Computed values

We ran SevenNet-0+D3(BJ) (machine-learned potential) on Sb3AsO4F4 (space group P1, no. 1) and found that its volume is 16.2 Å³ per atom.
We ran PET-OMAD-S (machine-learned potential) on TaZrC2 (space group Pmmn, no. 59) and found that its volume is 11.7 Å³ per atom.
Measurements on unstrained SrSiO3 (C2/c) find a volume of 14.87 Å³/atom (293 K, diffraction). When alpha-SrSiO3 ((001) plane strained biaxially by +2.4%) is calculated with MACE-MPA-0 (machine-learned potential), the volume is 15.9 Å³ per atom.
When BaCaNb2B8 (space group Immm, no. 71) is calculated with DFT (r2SCAN), the volume is 11.3 Å³ per atom.
We ran GAM on TaAl5 (space group Cm, no. 8) and found that its volume is 15.7 Å³ per atom.
When AgCu (space group Pm-3m, no. 221) is calculated with SCAN+rVV10, the volume is 14.1 Å³ per atom.
When Zr2NiS4 (space group Cm, no. 8) is calculated with hybrid DFT (HSE06), the volume is 19.3 Å³ per atom.
Measurements on unstrained BaAl2O4 (P6322) find a volume of 14.82 Å³/atom (diffraction). We ran rigid-ion Morse (force field) on BaAl2O4 (space group P6322) (+0.75% uniaxial strain along [1-100]) and found that its volume is 14.8 Å³ per atom.
We ran DFT (r2SCAN) on B4CO4 (space group I-4, no. 82) (at a pressure of 2.5 GPa) and found that its volume is 6.6 Å³ per atom.
We ran hybrid DFT (HSE06) on Ca2AuCuP2 (space group P-6m2, no. 187) ((10-10) plane strained biaxially by +0.5%) and found that its volume is 20.0 Å³ per atom.
When Nb2Pt (space group I4/mcm, no. 140) is calculated with DFT (r2SCAN), the volume is 17.7 Å³ per atom.
When zinc-blende MgSe is calculated with DFT (r2SCAN), the volume is 26.2 Å³ per atom.